RbPb2Br5 in I4/mcm, neutral Pb vacancy, 32-atom cell by DFT-HSE06 → calculated largest spacing between adjacent energy levels near the Fermi level 2.309 eV, calculated electronic gap between occupied and empty levels 2.309 eV [experiment: undoped RbPb2Br5 (I4/mcm): optical gap = 3.42 eV (polarized optical absorption edge)]